DFT results

compound  space group  system  method  remark  result  experiment
Zr2I3Cl  Pmn21  -  r2SCAN+rVV10  -  D<sub>calc</sub> 5.48 g/cc; energy above the convex hull of competing phases 42 meV atom⁻¹; cohesive energy 4.19 eV atom⁻¹  -
tetragonal Mg<sub>5</sub>Sn<sub>3</sub>Sr  P4/mmm  -  r2SCAN  -  maximum zone-center phonon frequency without the nonanalytic correction 270 cm^-1; lowest optical phonon frequency 61 cm^-1; ν(Sr) for oscillation in unison with its own images 72 cm^-1  -
La2Bi  I4/mmm  -  r2SCAN+rVV10  -  E<sub>form</sub> -0.9 eV atom⁻¹  -
hexagonal CuLa<sub>3</sub>S<sub>7</sub>Sn  P6<sub>3</sub>  -  r2SCAN  -  volume 24 Å^3/atom  -
YIrP  P63/mmc  -  anisotropic Eliashberg theory in PBEsol  -  superconducting transition temperature from anisotropic Eliashberg theory 7.4 K  -
trigonal O<sub>6</sub>Se<sub>2</sub>Ti  P-3  -  r2SCAN+rVV10  -  lowest optical phonon frequency 85 cm^-1; wavenumber of the highest vibrational mode at the Brillouin zone center with TO–LO splitting 924 cm^-1; combined spectral width of the hyperbolic regions 389 cm^-1; wavenumber of the lowest infrared-active vibration 174 cm^-1  -
hexagonal NaO<sub>2</sub>Ta  P-6m2  -  r2SCAN  -  total magnetic moment per atom 0.0 μB per atom  -
trigonal H<sub>4</sub>Li<sub>3</sub>Pt  P-3m1  -  r2SCAN  -  D<sub>calc</sub> 5.47 g/cc; energy above the convex hull of competing phases 72 meV atom⁻¹; cohesive energy 2.90 eV atom⁻¹; density of states at the Fermi level 0.07 per eV per atom  -
trigonal AgAlS<sub>2</sub>  P3m1  -  HSE06  -  calculated bandgap energy 2.9 eV  AgAlS2 (I-42d): band gap = 3.13 eV (single crystal, room-temperature gap)
rhombohedral Cl<sub>12</sub>Cs<sub>4</sub>Ge<sub>3</sub>Mg  R3m  -  r2SCAN+rVV10  -  E<sub>form</sub> -1.8 eV atom⁻¹  -
cubic KO<sub>12</sub>P<sub>3</sub>Sn<sub>4</sub>  F-43c  -  r2SCAN+rVV10  without LO-TO splitting  highest optical phonon frequency at Γ 1073 cm^-1  -
cubic FeN  F-43m  -  HSE06  -  total magnetic moment per atom 0.0 μB per atom  -
monoclinic Br<sub>2</sub>ClK  P2/m  gap: HSE06, wavelength: 589, thickness: 500  r2SCAN+rVV10 with independent particles and HSE06's gap, where absorption reaches 1 per μm  by direct transitions alone, 0.40 eV above the indirect gap  E(α = 1 μm⁻¹) 3.14 eV  -
tetragonal CaGePt  I4<sub>1</sub>md  -  PBEsol  -  total magnetic moment per atom 0.0 μB per atom  -
Sr2HfSnO6  P21/m  -  r2SCAN  -  largest principal effective mass of holes 6.03 m_0; splitting between the top two valence bands at the VBM 0.15 eV; minimum interband spacing to the next-higher band over near-edge electron states 1.21 eV; closest approach in energy of the top valence band to the next lower band around the VBM 0.02 eV; magnitude of the exchange splitting of the conduction band edge 0.00 eV; splitting between the spin-up and spin-down valence band maxima 0.00 eV  -
orthorhombic Br<sub>3</sub>CaK  Cmcm  -  r2SCAN+rVV10  -  E<sub>form</sub> -2.2 eV atom⁻¹  -